Calculated properties

ordered W0.75Mo0.25O3 [I4mm, tetragonal], +0.8% strain applied along the [001] axis; DFT (PBEsol) (remark: doubtful); hole eff. mass (directional harmonic avg.) 1.638 m_e
GeSnS3Se [P3m1, trigonal], (0001)-plane biaxial strain: -3%; r2SCAN+D3(BJ); cell length a 3.472 Å; lattice constant c 12.17 Å; crystal density 4.787 g cm⁻³; mean nearest-neighbour distance 2.489 Å; shortest bond length from Ge to its first coordination sphere 2.422 Å; distance from germanium to the furthest atom in its first coordination sphere 2.425 Å
VSi [Cmmm, orthorhombic], cell parameters taken from TiSi; PBEsol+SOC; theoretical E_gap 0.00 eV
ZnTe; DFT (PBE); average volume per atom 29.3 A^3/atom [observed: volume = 28.08 Å³/atom (diffraction)]
Rb2WCl6 [Fm-3m], at 1.5 GPa; r2SCAN meta-GGA; theoretical E_gap 0.00 eV
NbTiN2 [C2]; DFT (PBE) (remark: doubtful: it includes the strain energy of another functional's geometry); formation enthalpy -1.38 eV/atom
Zn2NBr [Pnma, orthorhombic], (100)-plane biaxial strain: +2.4%, cell clamped out of plane; DFT (PBE) (remark: doubtful); hole eff. mass (directional harmonic avg.) 0.718 m_e
CdTeO4 [F-43m], at 1.5 GPa; DFT-LDA; CBM effective mass 0.30 m_e